DFT results

zinc-blende AsB; DFT (r2SCAN); average volume per atom: 13.7 A^3/atom [lab value: volume 13.63 Å³/atom (diffraction)]
Cu2O11Ta4 in Cc, no. 9; r²SCAN+U; formation energy per atom: -2.69 eV/atom
BeSiSb2 in I-42d; DFT (r2SCAN); formation energy per atom: 0.03 eV/atom
BiLu3Mo2O12 in P-1, no. 2; r²SCAN+U; Γ_4ph/Γ_total of heat-carrying phonons at 300 K (r2SCAN+U, BTE): 12.2 %
N5Zr6 in P4/mmm, no. 123; DFT (r2SCAN); bulk elastic modulus: 232 GPa
Be2AsN3 in Imm2; DFT (r2SCAN); shear modulus: 166 GPa; E-modulus: 392 GPa
CsF4Hg in C2/c, no. 15; r²SCAN+rVV10; average volume per atom: 19.1 A^3/atom
CuS6Ti3(0001) surface in R-3, no. 148, alternative slab cut; DFT (r2SCAN); surface formation energy: 0.35 J m-2
AlCdF7Mn(021) surface in P2_1/m, no. 11; r²SCAN+U; surface formation energy: 0.47 J m-2
AlLiN8Si3W2 in Pm, no. 6; DFT (r2SCAN); average volume per atom: 10.5 A^3/atom
LaPt3Se4 in Pm-3n, no. 223; DFT (r2SCAN); magnetization M: 0.00 Bohr magnetons per atom
O3RuSr in Cmcm, no. 63; DFT (r2SCAN); magnetization M: 0.00 Bohr magnetons per atom [lab value: O3RuSr (GdFeO3-type orthorhombic perovskite, Pnma): saturation moment per atom 0.32 μB (approximate)]
Br3Hf2IMg2Te4 in P-3m1, no. 164; r²SCAN+rVV10; density: 5.85 g/cm³; decomposition energy ΔE_d (compound minus competing phases): 15 meV atom⁻¹; atomisation energy per atom: 4.01 eV/atom
cubic NiP2 in Pa-3, no. 205; DFT (r2SCAN); magnetization M: 0.00 Bohr magnetons per atom
anatase O2Ti in I4_1/amd, no. 141; MPB, on r²SCAN with the gap of HSE06; smallest centre-to-centre separation of a waveguide pair at λ = 450 nm: 548 nm
CaO8Re2(110) surface in P2_13, no. 198; DFT (r2SCAN) (remark: perhaps lowered by a distortion); surface formation energy: 0.28 J m-2
Cd2NiO4(111) surface in P4_122, no. 91, nonmagnetic calculation; r²SCAN+U (remark: may be polar); surface formation energy: 1.25 J m-2
As8Mg11Sn in P-3m1, no. 164, temperature: 900, bands: hse06, carriers: electrons, doping: 19; r²SCAN's bands fitted to HSE06's (with spin-orbit coupling); band gap used in the calculation (HSE06 with spin-orbit coupling): 1.14 eV
RbBaSb in F-43m; DFT (r2SCAN); magnetization M: 0.00 Bohr magnetons per atom
Al3La3LiSe12Te2Y3(2-1-11) surface in P3, no. 143; r²SCAN+rVV10; surface formation energy: 0.66 J m-2
As6Ba3Cd5Mg in Pnma, no. 62; HSE06+D3; magnetization M: 0.00 Bohr magnetons per atom
Sb2SrTe10 in C222_1, no. 20; an independent-particle absorption spectrum (r²SCAN, shifted to HSE06's gap) (remark: by direct transitions alone, 0.06 eV above the indirect gap); E(α = 1 μm⁻¹): 1.00 eV
C4Cs3KPd2 in Cm, no. 8, temperature: 300; Boltzmann equation in PET-MAD, on a structure that the potential relaxed and DFT didn't; MLIP-BTE ⟨κ_lat⟩ at 300 K: 1.99 W/m-K; maximum directional lattice thermal conductivity κ_lat at T = 300 K (BTE with MLIP force constants): 4.92 W/m-K; lowest directional lattice thermal conductivity at 300 K from the Boltzmann transport equation with a machine-learning interatomic potential: 0.52 W/m-K; κ_L anisotropy (max/min) at 300 K from the phonon BTE with an ML potential: 9.56; directionally averaged lattice thermal conductivity κ_L of the isotopically pure crystal at 300 K from the phonon BTE with an ML potential: 2.17 W/m-K; mean ratio of phonon linewidth to phonon frequency at 300 K from the Boltzmann equation with MLIP force constants: 6.02 %
Ca2O16Zr7 in P-1, no. 2; r²SCAN, of the electrons alone, at long wavelengths; birefringence Δn: 0.030; optical refractive index: 2.136
AlB4Be in P6/mmm, no. 191; DFT (r2SCAN); density: 2.82 g/cm³; decomposition energy ΔE_d (compound minus competing phases): 102 meV atom⁻¹; atomisation energy per atom: 5.33 eV/atom; electronic density of states at the Fermi level N(E_F): 0.11 per eV per atom
ordered LuI0.5Br2.5 in F222, no. 22; DD-r²SCANH with spin-orbit coupling; bandgap difference (lowest direct − fundamental, DD-r2SCANH): 0.00 eV
HfIrOsSc in F-43m, no. 216; DFT (r2SCAN); average volume per atom: 16.8 A^3/atom
GaIn2Li3Te6 in I-42d, no. 122; DFT (r2SCAN); magnetization M: 0.00 Bohr magnetons per atom
NaLi2Ba4AgB4S12 in Pc; hybrid DFT (HSE06); formation energy per atom: -1.30 eV/atom
Ca2CuTaO6 in P21/c; r²SCAN+U; average volume per atom: 11.4 A^3/atom
CS2Ta2 in P3m1, no. 156; HSE06+D3; formation energy per atom: -1.11 eV/atom
Cs2F6NaSb(210) surface in Fm-3m, no. 225; r²SCAN+rVV10 (remark: perhaps lowered by a distortion); surface formation energy: 0.25 J m-2